Simulation summary

At the r²SCAN+rVV10 level, monoclinic Sc<sub>4</sub>NI<sub>5</sub> [C2/m] shows a mean atomic volume of 27.2 A^3/atom.

At the r²SCAN+rVV10 level, orthorhombic NiBaSi [Pnma] shows a calculated electronic band gap of 0.00 eV.

According to r²SCAN+rVV10, rhombohedral GaZn [R-3m] has a largest principal plasma frequency of 11.69 eV and a ħω_p,max − ħω_p,min of 3.28 eV.

According to HSE, rhombohedral InBN<sub>2</sub> [R-3m] has a calculated lowest direct bandgap of 3.20 eV, a density of 5.15 g/cm3 and an energy above the convex hull of competing phases of 361 meV/atom.

According to r²SCAN, triclinic NbNaO<sub>3</sub> [P-1] has a mean atomic volume of 13.5 A^3/atom. When NbNaO3 (Pbcm) is measured, the volume is 11.88 Å³/atom (diffraction).

According to r²SCAN, cristobalite-type BPO<sub>4</sub> [I-4] has a density of 2.79 g/cm3, an energy above the convex hull of competing phases of -180 meV/atom and a cohesive energy (E<sub>coh</sub>) of 5.94 eV/atom. Experimentally, it has a density of 2.802 g/cm³ (high-cristobalite type, X-ray density).

According to r²SCAN, trigonal La<sub>2</sub>PBr<sub>2</sub> [P-3m1] has a ħω_p (r²SCAN) of 2.78 eV, a 300 K resistivity of 8-nm-wide square nanowires calculated with the r²SCAN functional of 50.4 μΩ·cm, a phonon contribution to the resistivity at 77 K (Ziman formula, r2SCAN meta-GGA) of 9.08 μΩ·cm, a r2SCAN phonon-limited TCR at 300 K of 0.355 % per K, a r2SCAN Drude scattering time τ at 300 K of 12.6 fs and a ratio of the largest to the smallest principal resistivity of 87.74.

At the r²SCAN level, La3Sb5O12 [I-43m] shows a high-frequency relative permittivity of 4.47, a lowest zone-centre optical mode frequency of 51 1/cm, a maximum zone-center phonon frequency with LO-TO splitting of 682 1/cm and a mean wavenumber of the polar vibrational modes of 116 1/cm.

According to r²SCAN, tetragonal PdSrGe<sub>3</sub> [I4mm] has a density of 6.62 g/cm3, an energy above the convex hull of competing phases of -14 meV/atom, a cohesive energy (E<sub>coh</sub>) of 4.07 eV/atom and an electronic DOS g(E<sub>F</sub>) of 0.34 per eV per atom.

According to r²SCAN+rVV10, orthorhombic AlNaRb<sub>2</sub>Sb<sub>2</sub> [Ibam] has a magnetic moment per atom of 0.00 Bohr magnetons per atom.

According to DD-RSH-CAM with spin-orbit coupling, Cd3AsBr3 [Pm] has a calculated electronic band gap of 2.39 eV.

According to r²SCAN, rhombohedral TaAl<sub>2</sub>RbO<sub>6</sub> [R-3] (temperature: 300) has a four-phonon contribution to the total scattering rate of heat-carrying phonons at 300 K (BTE, r2SCAN) of 8 % and a phonon mean free path at 50% cumulative lattice thermal conductivity at 300 K (BTE, r2SCAN) of 17.9 nm.